DFT-r2SCAN predicts that Sr4FeCu2ZnGe4 [P3m1, #156] has a formation energy of -0.45 eV per atom.
r2SCAN+U predicts that LaRu3V2O14 [C2, #5] has a formation energy of -1.89 eV per atom.
DFT-r2SCAN gives LaGa3O6 [Pnma, #62] a formation energy of -2.46 eV per atom.
DFT-r2SCAN gives Al2MoO5 [C2/m, #12] a formation energy of -2.74 eV per atom.
r2SCAN+U gives LaFeF6 [C2/m, #12] a formation energy of -3.56 eV per atom.
r2SCAN+rVV10 predicts that PtSiSb2 [Pca21, #29] has a formation energy of -0.37 eV per atom.
r2SCAN+rVV10 predicts that PtTi2Te4 [P21/m, #11] has a formation energy of -0.71 eV per atom.
DFT-r2SCAN gives MgInSi [Cmcm, #63] a formation energy of -0.04 eV per atom.
r2SCAN+rVV10 predicts that ZrNO4 [P-1] has a formation energy of -1.97 eV per atom.
DFT-r2SCAN gives BaLa5Ir3 [Pnma] a formation energy of -0.64 eV per atom.
DFT-r2SCAN gives rutile osmium(IV) oxide a formation energy of -1.05 eV per atom. Experimentally, OsO2 (P42/mnm) has a formation enthalpy of -295.8 kJ/mol (298.15 K, solid-electrolyte emf with DSC heat capacity).
r2SCAN+U+rVV10 gives FePdSbO5 [P21/c, #14] a formation energy of -1.34 eV per atom.
DFT-r2SCAN gives PbZr2O2 [I4/mmm, #139] a formation energy of -2.28 eV per atom.
r2SCAN+U gives Ba4Fe6O13 [I-43m, #217] a formation energy of -2.18 eV per atom.
DFT-r2SCAN gives TaGe9 [P-31m, #162] a formation energy of 0.26 eV per atom.
DFT-r2SCAN predicts that Sr3RuO5 [Pnnm, #58] has a formation energy of -2.48 eV per atom.